Benchmark for Ca4Ir8As7 (P21/m)

Volume. Calculations give 18.63 Å³/atom with r²SCAN. Experiment gives 18.55 Å³/atom (diffraction).